DFT results

| Compound | Space group | Method | Remark | Result |
|---|---|---|---|---|
| C4H12N6NiS2 | #14 | r²SCAN+rVV10 shifted to the HSE06 gap | - | threshold energy for direct absorption of 1 per micrometer 3.83 eV; theoretical onset energy in excess of the band gap Eg 0.19 eV; threshold energy for direct absorption of 10 per micrometer 5.57 eV; α_dir(589 nm) 0.00 per μm; theoretical maximum power conversion efficiency of a 0.5 μm thick solar cell from direct absorption 0.2 % |
| SrGeRuO5 | C2/c | r2SCAN | - | magnetic moment 0.00 μB/atom |
| Cs2MgFe(CN)6 | Fm-3m | r2SCAN | - | Cs 5p electron count per atom (filled states) 6.0; Cs 5p-band center vs. VBM (occupied states) -7.74 eV; Fe 3d electron count per atom (filled states) 6.8; Fe 3d-band center vs. VBM (occupied states) -1.45 eV; C 2p electron count per atom (filled states) 2.5; C 2p-band center vs. VBM (occupied states) -3.92 eV |
| CrFe5Rh6 | Immm | r2SCAN | - | electronic density of states at the Fermi level N(EF) 0.49 per eV per atom |
| Cs4 F10 Hg3 | #139 | r2SCAN | - | hole effective mass in the ab plane 1.0 m₀ |
| Zn4Si2O7(OH)2·H2O | Imm2 | HSE06 | - | theoretical E_gap 5.23 eV |
| C11H11N3O3 | #4 | r²SCAN+rVV10 | - | hole eff. mass (b direction) 9.6 m₀ |
| O8 Rh1 Ru1 Sr2 | #1 | r2SCAN | - | theoretical dE_g^dir/d ln V -1.21 eV; d ln M/d ln V 0.23; modulus of hydrostatic compression 57.9 GPa |
| Br8 Hg1 Np1 Tl2 | #10 | r²SCAN+U | - | Bader partial charge averaged over Tl sites 0.74 e; Bader partial charge averaged over Hg sites 0.73 e; Bader partial charge averaged over Np sites 2.18 e; Bader partial charge averaged over Br sites -0.55 e |
| Co1 Pt2 Zr1 | #123 | r2SCAN | - | atomic volume 15.3 Å³ per atom |
| Co2 Se4 Zn1 | #227 | r2SCAN | - | Bader partial charge averaged over Zn sites 0.78 e; Bader partial charge averaged over Co sites 0.64 e; Bader partial charge averaged over Se sites -0.51 e |
| B2 Ba3 Se6 | #12 | r²SCAN+rVV10 | - | electric field gradient Vzz at B 2.17 ×10²¹ V/m²; quadrupole asymmetry parameter for boron 0.27; size of the B NMR quadrupolar coupling CQ 2.13 MHz; B NQR frequency ν_NQR (highest line) 1.08 MHz |
| Al1 Ni2 Tm2 | #71 | r2SCAN | - | plasma energy ħω_p 4.11 eV; RMS Fermi velocity 4.66 ×10⁵ m/s; ρ0λ product 14.5 ×10⁻¹⁶ Ω m²; plasma frequency along the direction where it is lowest 2.73 eV; ħω_p (max) 5.31 eV; ρλ product along the best axis 9.86 ×10⁻¹⁶ Ω m² |
| Li2MgPt2Si2 | R-3m | r2SCAN | - | electronic density of states at the Fermi level N(EF) 0.26 per eV per atom |
| Au2 Ca1 Ge1 | #62 | r2SCAN | - | electronic density of states at the Fermi level N(EF) 0.44 per eV per atom |
| SrTe2O6 | P312 | r²SCAN with spin–orbit coupling | - | valence-band spin splitting 5 meV; CB spin splitting 0.00 meV; CB spin-splitting coefficient α 0.07 eV Å |
| BaPt2P3 | P21/c | r²SCAN shifted to the HSE06 gap | - | n(0) 3.91; high-frequency dielectric constant ε∞ 15.3; optical constant n at 589 nm 3.50; long-wavelength Δn 0.644; 589 nm birefringence 0.236; threshold energy for direct absorption of 1 per micrometer 0.88 eV |
| As1 Ir1 La4 Te2 | #10 | r²SCAN+rVV10 | - | La 5d contribution to N(EF) in states per eV per La atom 0.81; La 4f contribution to N(EF) in states per eV per La atom 0.074; Ir 5d contribution to N(EF) in states per eV per Ir atom 0.16; As 4s contribution to N(EF) in states per eV per As atom 0.002; As 4p contribution to N(EF) in states per eV per As atom 0.094; Te 5s contribution to N(EF) in states per eV per Te atom 0.009 |
| Br1 Fe1 O2 Ra1 | #63 | r²SCAN+U | - | mh* along c 0.57 m₀ |
| F7 Sr1 Ta1 | #11 | GW (G₀W₀@r²SCAN) | - | theoretical minimum vertical gap between the valence and conduction bands 10.18 eV; quasiparticle weight at the valence band maximum 0.79; spectral weight of the quasiparticle peak at the CBM 0.84; theoretical band gap including spin-orbit coupling 10.05 eV; theoretical Eg^dir (with SOC) 10.15 eV |
| La4 Sc1 Se8 Y3 | #166 | r²SCAN+rVV10 | - | Se 4p electron count per atom (filled states) 4.5; band center ε_4p − EF of occupied Se states -4.83 eV |
| Ba3 Cu1 O6 Pt1 | #15 | r²SCAN+U | - | electric field gradient Vzz at Cu -8.65 ×10²¹ V/m²; quadrupole asymmetry parameter for copper 0.37; size of the Cu NMR quadrupolar coupling CQ 46.0 MHz; Cu NQR frequency ν_NQR (highest line) 23.5 MHz |
| Ir5 Mn1 Zr6 | #65 | r2SCAN | - | density of states at the Fermi energy including spin-orbit interaction 0.76 per eV per atom; atomisation energy per atom including spin-orbit effects 6.46 eV/atom |
| Cu2 O4 Sb2 Se2 Y1 | #139 | r²SCAN+rVV10 | - | electric field gradient Vzz at Y -4.11 ×10²¹ V/m²; quadrupole asymmetry parameter for yttrium 0.00; electric field gradient Vzz at Cu 1.62 ×10²¹ V/m²; quadrupole asymmetry parameter for copper 0.00; size of the Cu NMR quadrupolar coupling CQ 8.63 MHz; Cu NQR frequency ν_NQR (highest line) 4.31 MHz |
| As4 Ni6 Sc1 | #187 | r2SCAN | - | G-modulus 52.7 GPa; Young's modulus 143 GPa; Poisson's ratio (μ) 0.35; mass density 7.91 g cm⁻³; modulus of hydrostatic compression 160 GPa; universal elastic anisotropy index 0.04 |
| Ta2NbWCo2 | Fmm2 | r2SCAN | - | incompressibility 249 GPa |
| Li2ScReN4 | I212121 | HSE06 | - | theoretical minimum vertical gap between the valence and conduction bands 3.33 eV; theoretical band gap including spin-orbit coupling 3.12 eV; theoretical Eg^dir (with SOC) 3.32 eV |
| CeOAt | P4/nmm | r²SCAN+rVV10 | Two compounds that might be among its lowest competing phases, Ce2At5 (structure by analogy, space group P2_1/m, with 14 atoms in its primitive cell) and Ce16O27 (from the Materials Project, space group P1, with 86 atoms in its primitive cell), went uncalculated, so the energy above the hull may be too low | ΔE_hull 0.0 meV atom⁻¹ |
| Eu2H3Cl | P-3m1 | r2SCAN | - | G-modulus 28.1 GPa; Young's modulus 69.4 GPa; Poisson's ratio (μ) 0.24; mass density 6.01 g cm⁻³; modulus of hydrostatic compression 43.4 GPa; universal elastic anisotropy index 0.70 |
| Co1 Mo2 | #140 | r2SCAN | - | Mo 4d electron count per atom (filled states) 5.2; band center ε_4d − EF of occupied Mo states -2.61 eV; Co 3d electron count per atom (filled states) 7.7; band center ε_3d − EF of occupied Co states -2.59 eV |
| F6 Fr1 Mg1 Ni1 | #74 | r²SCAN+U | - | shortest Ni–F bond length 1.82 Å; shortest Mg–F bond length 1.92 Å; shortest Fr–F bond length 3.05 Å |
| Hf1 Pd6 Pt5 | #71 | r2SCAN | - | ε2^inter(0.5 eV) 130; ε2^inter(0.75 eV) 82; ε2^inter(1 eV) 63; ε2^inter(1.25 eV) 46; ε2^inter(1.5 eV) 36; ε2^inter(2 eV) 23 |